r²SCAN0 predicts that triclinic BaBSe3 [P1] has a calculated Eg (direct) of 2.977 eV.

HSE06+D3(BJ) gives orthorhombic P2S3 [Pnma] a calculated Eg (direct) of 1.326 eV and a hole effective mass (harmonic mean over directions) of 0.530 m0.

r²SCAN+D3(BJ) gives monoclinic HfSnS2Se2 [Cm] (remark: without LO-TO splitting) a highest Γ-point phonon frequency of 318 cm^-1.

GGA-PBEsol gives Y3AlN4 [R-3m] a calculated band gap of 0.28 eV.

In the lab, unstrained ZnS (phase not stated) shows a static permittivity of 8 (polycrystal, Irtran 2, at 8.5-12 GHz). GGA-PBEsol predicts that 10H-ZnS [P63mc] (+0.75% biaxial strain in the (11-20) plane) has a low-frequency dielectric constant of 9.1.

HSE gives tetragonal Hf2NiAu [P4mm] a N(E) within ~0.2 eV of EF of 0.466 states/eV per atom and a mean magnitude of the group velocity on the Fermi surface of 5.003 10⁵ m/s.

In the lab, In0.75Ga0.25As (alloy, F-43m) at ambient pressure shows a band gap of 0.57 eV (12 K, band-to-band photoluminescence peak). GGA-PBEsol gives GaIn3As4 [P2/m] (at 6 GPa) a calculated band gap of 0.00 eV.

GGA-PBEsol predicts that rhombohedral LuAgSSe [R-3m] (+3% biaxial strain in the (11-20) plane) has a strain energy of 7.361 meV/atom and a mean in-plane stress σ∥ (positive = tensile) of 1.766 GPa.